1. ordered Si0.25Ge0.75 [P3m1]: SevenNet-l3i5 (machine-learned potential) (remark: without LO-TO splitting) highest Γ-point phonon frequency 333 1/cm
2. SrCd2CO [P3m1]: SevenNet-l3i5 (machine-learned potential) (remark: without LO-TO splitting) highest Γ-point phonon frequency 410 1/cm
3. CdAl [R-3m]: PET-MAD-S 1.6 (machine-learned potential) (remark: doubtful: it relaxed to a cell whose proportions differ from the given one's by over 8%; without LO-TO splitting) highest Γ-point phonon frequency 234 1/cm
4. TaSi5C3Ge3 [P3m1]: PET-OMAD-S (machine-learned potential) (remark: without LO-TO splitting) highest Γ-point phonon frequency 752 1/cm
5. ScGa2AlO6 [R3]: MACE-MPA-0 (machine-learned potential) (remark: without LO-TO splitting) highest Γ-point phonon frequency 657 1/cm
6. ordered Cd0.4Hg0.4Zn0.2Te [Imm2]: Stillinger-Weber (force field) (remark: without LO-TO splitting) highest Γ-point phonon frequency 256 1/cm
7. Sc2ZrSiO7 [Cmc21]: SevenNet-0+D3(BJ) (machine-learned potential) (remark: without LO-TO splitting) highest Γ-point phonon frequency 964 1/cm
8. C, sheet: PET-MAD-S 1.6 (machine-learned potential) (remark: without LO-TO splitting) highest Γ-point phonon frequency 1379 1/cm
9. Al2NP [P-6m2]: rev-vdW-DF2 (remark: without LO-TO splitting) highest Γ-point phonon frequency 735 1/cm
10. BaPbSn2O6 [Amm2], +1% (001) biaxial strain, out-of-plane dimension fixed: r²SCAN (remark: without LO-TO splitting) highest Γ-point phonon frequency 666 1/cm
11. cubic zirconia, at p = 16 GPa: r²SCAN (remark: without LO-TO splitting) highest Γ-point phonon frequency 623 1/cm [experiment: ZrO2 (monoclinic, P21/c) at ambient pressure: highest zone-centre phonon = 757 cm⁻¹ (highest Raman-active mode, Raman spectroscopy)]
12. 2H-aluminum nitride, biaxially strained by -0.75% in the (0001) plane: GGA-PBEsol (remark: without LO-TO splitting) highest Γ-point phonon frequency 722 1/cm [experiment: AlN (F-43m): highest zone-centre phonon = 646 cm⁻¹ (film, infrared spectroscopic ellipsometry)]